According to HSE, orthorhombic MnFeCo6 intermetallic in No. 65 has a density of states within about 0.4 eV of the Fermi level of 0.406 states/eV per atom, a spin polarisation near the Fermi level of -51.01 % and a largest spin moment on one atom of 3.692 μB. At the PET-OMAD-S (machine-learned potential) level, orthorhombic Zn3HgSe3Te in No. 44 shows a volume of 25 Å³ per atom. In the lab, BiNbO4 (Pnna) shows a highest zone-centre phonon of 894 cm⁻¹ (powder, Raman scattering at room temperature). At the CHGNet 0.3.0 (machine-learned potential) level, tetragonal bismuth niobate in No. 88 (remark: without LO-TO splitting) shows a highest zone-center phonon of 691 cm⁻¹. At the SOGGA level, monoclinic Pb3SnS4 (lead tin sulfide) in No. 15 shows an energy relative to the C2/m order with 42% unlike pairs of -0.037 meV/atom.